First-principles data

Cd3GeO4 (Cm)
functional: SevenNet-0 (machine-learned potential)
remark: doubtful: it includes the strain energy of another functional's geometry
formation energy: -1.03 eV per atom

ordered K2Se0.25S0.75 (Pm-3m)
functional: GGA-PBE
formation energy: -1.07 eV per atom

Co6Ir (Cmcm)
functional: vdW-DF-cx
remark: doubtful: it includes the strain energy of another functional's geometry
formation energy: 0.29 eV per atom

S5SeSn6 (P-3m1)
functional: GGA-PBEsol
formation energy: -0.46 eV per atom

ordered Ge0.75Sn0.25O2 (C2/m)
functional: r²SCAN
formation energy: -1.84 eV per atom

HfMoS8V2 (P2/m)
functional: MACE-MPA-0 (machine-learned potential)
formation energy: -0.82 eV per atom

rock-salt SrS (Fm-3m)
functional: r²SCAN
formation energy: -2.49 eV per atom
observed: formation enthalpy = -472.4 kJ/mol (298 K)

NaO (P-62m)
functional: LAK
formation energy: -1.33 eV per atom
observed: formation enthalpy = -510.9 kJ/mol for Na2O2 (298 K)

NaLaHf2O6 (Fm-3m)
functional: MACE-MPA-0 (machine-learned potential)
formation energy: -3.34 eV per atom

Ta2NbN3 (P-6)
functional: MS2
remark: doubtful: it includes the strain energy of another functional's geometry
formation energy: -1.23 eV per atom

KSnAs (P63mc)
functional: PET-OMAD-S+D3(BJ) (machine-learned potential)
formation energy: -0.41 eV per atom

Nb2WMoSi8 (Cmm2)
functional: r²SCAN
formation energy: -0.40 eV per atom

Ru3Rh2 (C2/m)
functional: SevenNet-l3i5 (machine-learned potential)
formation energy: 0.00 eV per atom

ordered AlSe0.75S0.25 (P3m1)
functional: PBE+D3(BJ)
formation energy: -0.71 eV per atom

WS3 (tungsten trisulphide) (P4/ncc)
functional: WC
remark: doubtful: it includes the strain energy of another functional's geometry
formation energy: -0.35 eV per atom

C5GeSi6 (P3m1)
functional: SevenNet-0 (machine-learned potential)
formation energy: -0.10 eV per atom

Al2CuRh (P4/mmm)
functional: RPBE
remark: doubtful: it includes the strain energy of another functional's geometry
formation energy: -0.61 eV per atom

Ag4La2LiMg (P4/mmm)
functional: revPBE
remark: doubtful: it includes the strain energy of another functional's geometry
formation energy: -0.19 eV per atom

α-O6Pb3S
functional: LDA
remark: doubtful: it includes the strain energy of another functional's geometry
formation energy: -1.61 eV per atom
observed: formation enthalpy = -334.4 kcal/mol (298 K)

CuNiV6 (Pm-3)
functional: optB88-vdW
formation energy: -0.06 eV per atom

HLiNb2O6 (R3)
functional: GGA-PBEsol
formation energy: -2.30 eV per atom

Al2GaInO6 (P-6m2)
functional: GGA-PBE
formation energy: -1.96 eV per atom

CuO2Sn (P4mm)
functional: rev-vdW-DF2
formation energy: -0.96 eV per atom

zinc-blende CdS (F-43m)
functional: MACE-MPA-0 (machine-learned potential)
remark: doubtful: it includes the strain energy of another functional's geometry
formation energy: -0.63 eV per atom
observed: formation enthalpy = -147.6 kJ/mol, or -0.7651 eV/atom (powder, 298 K, oxide melt drop solution calorimetry)

HfS4Sn (Pc)
functional: GGA-PBE
formation energy: -0.79 eV per atom

CoRhNi2Cu2 (Pmm2)
functional: GGA-PBEsol
formation energy: 0.10 eV per atom

OTe8 (C2)
functional: GGA-PBEsol
formation energy: -0.10 eV per atom

GeSi3O8 (C2/m)
functional: r²SCAN
formation energy: -2.64 eV per atom

Ag3Pt (Pnnm)
functional: r²SCAN
remark: doubtful: it includes the strain energy of another functional's geometry
formation energy: -0.03 eV per atom

As2O6Pb (P-31m)
functional: GGA-PBE
remark: doubtful: it includes the strain energy of another functional's geometry
formation energy: -1.21 eV per atom

NbWSe4 (P-3m1)
functional: rSCAN
remark: doubtful: it includes the strain energy of another functional's geometry
formation energy: -0.78 eV per atom

SnGeSi2O8 (P321), P321 order with 0% unlike pairs
functional: MACE-MPA-0 (machine-learned potential)
formation energy: -2.28 eV per atom